DFT results

monoclinic Hf1 O8 Ti3 [P2/m]
functional: DFT-LDA
unit-cell edge length a: 4.602 Å
length of lattice vector b: 2.999 Å
unit cell dimension c: 9.212 Å
crystallographic density Dx: 5.879 g/cc
average nearest-neighbour interatomic distance: 1.953 Å
β (conventional cell): 90.10 degrees

triclinic Cr1 La2 Mg1 O6 [P-1]
functional: PBE+U
E_f: -3.23 eV/atom

monoclinic Al1 N6 Sc4 Y1 [Pm], shear strain of +2.4% between the [001] and [010] directions
functional: HSE06 hybrid DFT
calculated electronic band gap: 1.15 eV

triclinic Br4 Cd3 Cl2 [P-1], -3.6% equibiaxial strain in (100)
functional: rev-vdW-DF2
atomic volume: 26.7 Å3/atom

tetragonal Ba1 Bi1 Cl1 Sr1 [P4/mmm]
functional: r2SCAN meta-GGA
B0: 29 GPa

tetragonal Cr1 N5 Nb4 [I4/mmm]
functional: DFT (PBEsol)
remark: not the ground state
E_f: -1.04 eV/atom

monoclinic Au4 P3 Pb2 Sb1 [Cm], uniaxial [100] strain of -2%
functional: DFT (PBE)
calculated electronic band gap: 0.00 eV

triclinic S4 Se2 Zr3 [P-1], +1% equibiaxial strain in (001)
functional: DFT (PBEsol)
remark: doubtful
effective mass of electrons: 0.61 m_0

Ni2GeSi [Pmn21], -1.2% uniaxial strain along [100]
functional: DFT (PBE)
d_max from Ni to its first coordination shell: 2.910 Å
average Poisson strain: 0.519 %

tetragonal Cd1 S2 Zn1 [P-4m2]
functional: r2SCAN meta-GGA
effective mass of electrons: 0.17 m_0

monoclinic Co1 Ge4 Ni3 [Pm], uniaxial [001] strain of -1%
functional: PET-OMat-S (machine-learned potential)
atomic volume: 13.5 Å3/atom

trigonal Mo1 S2 Se2 W1 [P3m1], at 1 GPa
functional: GFN1-xTB (tight binding)
effective mass of electrons: 1.18 m_0

tetragonal copper monoxide (CuO) [P42/mmc], -0.75% equibiaxial strain in (001)
functional: PET-OMAD-S (machine-learned potential)
remark: without LO-TO splitting
top zone-centre optical mode: 524 cm-1
experiment: unstrained CuO (monoclinic (tenorite), C2/c): highest zone-centre phonon 625 cm⁻¹ (powder, 300 K, Raman spectroscopy)

trigonal Mg1 O2 Zn1 [P3m1], under uniaxial strain of -1.5% in the [1-100] direction, other dimensions fixed
functional: DFT (PBE)
static dielectric constant κ: 7.6

tetragonal Ge1 In1 Sc1 Te4 [I-4m2]
functional: PET-MAD-S 1.6 (machine-learned potential)
E_f: -0.57 eV/atom

cubic Ag1 Al1 Cu2 [F-43m], in the AgCu2Sn lattice
functional: DFT-LDA
DOS within ~0.2 eV of EF: 0.283 states/eV per atom
average Fermi velocity: 12.18 10⁵ m/s